First-principles data

Compound	Space group	Case	measured	Functional	Remark	Result
TiGeO4	I-4m2	-	-	DFT-PBEsol	-	formation energy -2.41 eV per atom
chalcopyrite zinc silicon nitride	-	-	-	PET-MAD-S 1.6+D3(BJ) (machine-learned potential)	-	bulk modulus 210 GPa
trigonal BaCa2As2	P-3m1	-	-	DFT-PBEsol	-	computed band gap 1.32 eV
antimonselite (antimony triselenide)	-	-2% uniaxial deformation along [001]	Sb2Se3 (Pnma): highest zone-centre phonon = 213 cm⁻¹ (at 300 K, by Raman spectroscopy, on a single crystal)	MACE-MPA-0+D3(BJ) (machine-learned potential)	without LO-TO splitting	highest zone-center phonon 201 cm⁻¹
pyrite-type GeN2	-	-	-	DFT-PBEsol	without LO-TO splitting	highest zone-center phonon 994 cm⁻¹
trigonal BaPbBO3Br	P3	-	-	DFT-PBEsol	-	formation energy -2.24 eV per atom
orthorhombic strontium orthostannate	Cmce	at 5 GPa	Sr2SnO4 (Cmce) at ambient pressure: optical gap = 4.6 eV (roughly, at an unstated temperature, by optical absorption)	DFT-HSE06	-	computed smallest direct gap 5.163 eV
monoclinic Au10ZnAg	C2/m	-	-	BEEF-vdW	-	formation energy -0.05 eV per atom